DFT results

Formula & Symmetry & Case & Theory & Remark & Result & observed \\
\hline
GaSe2 & P-1 & two-dimensional crystal, 2L & rVV10 & - & computed smallest direct gap 0.501 eV & - \\
palladium phosphide sulfide (PdPS) & Pbcn & two-dimensional crystal, 1-layer & rVV10 & - & computed smallest direct gap 1.229 eV & bulk PdPS (Pbcn): optical gap 1.38 eV (single crystal, 298 K, optical transmission) \\
Cs2RbGaF6 & Fm-3m & (110) surface, 6.5 Å film & DFT (PBEsol) & - & computed smallest direct gap 5.186 eV & - \\
CdS3Zn2 (10-10) surface & P31m & 17.5-Å-thick slab & r2SCAN meta-GGA & - & computed smallest direct gap 2.431 eV & - \\
Ba2SnTe3 & C2/c & (001) surface, 9.0 Å film & HISS & - & computed smallest direct gap 2.471 eV & - \\
CsAgSnCl6 & P312 & (11-20) surface, 6.8 Å film & HSE06 hybrid DFT & - & computed smallest direct gap 2.897 eV & - \\
tellurium trioxide (TeO3) & C2/m & two-dimensional crystal, 1-layer & HSE06+D3 & - & computed smallest direct gap 4.812 eV; hole mass (harmonic mean over directions) 4.597 m_e & - \\
Ag2O3 & Fdd2 & (110) surface, 12.1 Å film & HSE06 hybrid DFT & - & computed smallest direct gap 0.952 eV & - \\
half-Heusler AsCdNa & - & - & HISS & - & computed smallest direct gap 0.523 eV; hole mass (harmonic mean over directions) 0.098 m_e & - \\
baddeleyite-type scandium oxyfluoride (010) surface & - & 5.1-Å-thick slab & DFT-LDA & - & computed smallest direct gap 2.816 eV & - \\
K2MgSnTe4 & I-42m & (100) surface, 17.1 Å film & DFT (PBEsol) & - & computed smallest direct gap 1.139 eV & - \\
Al2Ge2Yb (0001) surface & P-3m1 & 6.7-Å-thick slab & r2SCAN meta-GGA & 4f levels left out & computed smallest direct gap 1.331 eV & - \\
In2SnO5 & Cmcm & (001) surface, 5.2 Å film & HSE12 & - & computed smallest direct gap 2.706 eV & - \\
C2Sc4SeSn (11-20) surface & P-6m2 & 3.4-Å-thick slab & HSE06 hybrid DFT & doubtful & computed smallest direct gap 0.827 eV & - \\
ordered Cd0.25Zn0.75O (100) surface & I-42m & 9.4-Å-thick slab & HSEsol & - & computed smallest direct gap 1.315 eV & Cd0.25Zn0.75O (alloy, P63mc): band gap 2.46 eV (film, near-band-edge luminescence) \\
NaCa3Bi2H & Immm & (010) surface, 9.4 Å film & HISS+SOC & - & computed smallest direct gap 0.797 eV & - \\
HgP2 (100) surface & Pna2_1 & 9.8-Å-thick slab & HISS & - & computed smallest direct gap 2.406 eV & - \\
MoSeTe & P6_3mc & two-dimensional crystal, 2L & sX-LDA & - & computed smallest direct gap 0.821 eV & - \\
LiSSb (100) surface & P2_1/m & 8.8-Å-thick slab & DFT (PBEsol) & - & computed smallest direct gap 0.799 eV & - \\
Hg2MgSe3 (100) surface & Imm2 & 10.8-Å-thick slab & HSEsol & - & computed smallest direct gap 1.718 eV & - \\
Ag2AsS4Tl (100) surface & I222 & 10.0-Å-thick slab & HSE06 hybrid DFT & - & computed smallest direct gap 2.467 eV & - \\
monoclinic Lu2O3 & C2/m & (100) surface, 17.9 Å film & HSE06 hybrid DFT & - & computed smallest direct gap 4.796 eV & bulk Lu2O3 (Ia-3): band gap 5.5 eV (optical edge) \\
La2O6PtZn (010) surface & P2_1/c & 11.4-Å-thick slab & HSE06 hybrid DFT & - & computed smallest direct gap 1.941 eV & - \\
CsI2Br & Pnma & (010) surface, 13.1 Å film & HSE06 hybrid DFT & - & computed smallest direct gap 2.998 eV & - \\
Br4HK5 (110) surface & I4/mmm & 13.0-Å-thick slab & HSE06 hybrid DFT & - & computed smallest direct gap 4.082 eV & - \\
Al2O3 & P63/mmc & - & sX-LDA & - & computed smallest direct gap 6.005 eV & Al2O3 (R-3c): band gap 9.0 eV \\
ordered BeSn0.5Si0.5P2 & I-4 & - & HISS & - & computed smallest direct gap 2.211 eV & - \\
ordered Ge0.25Si0.75 & I-42d & - & LAK & - & computed smallest direct gap 1.236 eV & - \\
ordered Sn0.5Ge0.5Bi2Te4 & P2/m & two-dimensional crystal, 2L & HSEsol & - & computed smallest direct gap 1.011 eV; hole mass (harmonic mean over directions) 1.006 m_e & - \\
antifluorite lithium oxide (110) surface & - & 11.3-Å-thick slab & PBEsol+D3(BJ) & - & computed smallest direct gap 3.583 eV & - \\
NbVO5 & P21/m & - & DFT (PBEsol) & - & computed smallest direct gap 2.006 eV & - \\
Cd2MgS3 & P-3m1 & - & HSE06 hybrid DFT & - & computed smallest direct gap 2.521 eV & - \\